Simulation summary

Within GGA-PBEsol, tetragonal Pt4Zn6LiAu [No. 139] is found to have a V/N of 14.1 Å³ per atom.
Experiment gives SrTiO3 (Pm-3m) a volume of 11.91 Å³/atom (diffraction). rhombohedral SrTiO3 [No. 167] was studied in rigid-ion Morse (force field) (remark: doubtful), where its V/N equals 12.1 Å³ per atom.
Within GGA-PBEsol, monoclinic ordered Mg0.5Cd0.5Te [No. 6] is found to have a V/N of 33.9 Å³ per atom.
Within rVV10, rhombohedral RaSrSTe [No. 160] is found to have a V/N of 37.0 Å³ per atom.
Measurements on unstrained AlCu (C2/m) find a volume of 14.03 Å³/atom (diffraction). hexagonal AlCu [No. 191] (uniaxial strain ε = -2.4% along [1-100]) was studied in EAM (force field), where its V/N equals 14.7 Å³ per atom.
tetragonal Rb2LiIrCl6 [No. 87] was studied in rMS-RPBEl (remark: doubtful), where its V/N equals 26.9 Å³ per atom.
tetragonal HfTiIr2Zn2Ga2 [No. 115] was studied in SG4, where its V/N equals 14.8 Å³ per atom.
Within HISS, trigonal SrCuO6I [No. 149] is found to have a V/N of 13.3 Å³ per atom.
hexagonal NbCuSe2 [No. 186] was studied in PET-OMat-S (machine-learned potential), where its V/N equals 19.2 Å³ per atom.
Within rev-vdW-DF2, triclinic AuTeH [No. 2] is found to have a V/N of 25.7 Å³ per atom.
Within LDA, Y2CuAl [Fm-3m] is found to have a V/N of 21.1 Å³ per atom.
In the lab, TiAu2 (I4/mmm) shows a volume of 16.74 Å³/atom (diffraction). tetragonal TiAu2 [No. 139] was studied in HSE06, where its V/N equals 16.9 Å³ per atom.
orthorhombic TaGe [No. 65] was studied in r²SCAN, where its V/N equals 18.2 Å³ per atom.
In the lab, Ge (Fd-3m) shows a volume of 22.63 Å³/atom (298 K, diffraction). Within PET-MAD-S 1.6 (machine-learned potential), tetragonal Ge [No. 139] is found to have a V/N of 24.4 Å³ per atom.
tetragonal BeHg3S4 [No. 121] (-0.5% biaxial strain parallel to (001)) was studied in HISS, where its V/N equals 21.9 Å³ per atom.
Within r²SCAN, tetragonal NaBiTi2O6 [No. 99] is found to have a V/N of 12.6 Å³ per atom.
Within r²SCAN, tetragonal YLa2Ga3 [No. 123] is found to have a V/N of 25.4 Å³ per atom.
monoclinic Zn5MgS6 [No. 12] was studied in r²SCAN, where its V/N equals 16.5 Å³ per atom.
Within MS-PBEl, Ni3Sn-type Ti3In is found to have a V/N of 18.1 Å³ per atom.
Within SCAN+rVV10, hexagonal PbZnSSe [No. 186] (pressure: 1 GPa) is found to have a V/N of 24.6 Å³ per atom.
cubic ZrS2 [No. 227] was studied in GGA-PBEsol, where its V/N equals 22.7 Å³ per atom.
Within rMS-RPBEl, trigonal MgCd3SeTe3 [No. 156] (uniaxial strain ε = -1.5% along [11-20]) is found to have a V/N of 33.9 Å³ per atom.
Within LDA, cubic Ta3In [No. 223] (pressure: 6 GPa) is found to have a V/N of 17.3 Å³ per atom.
Within GAM, tetragonal Sc2AlN3 [No. 139] is found to have a V/N of 10.8 Å³ per atom.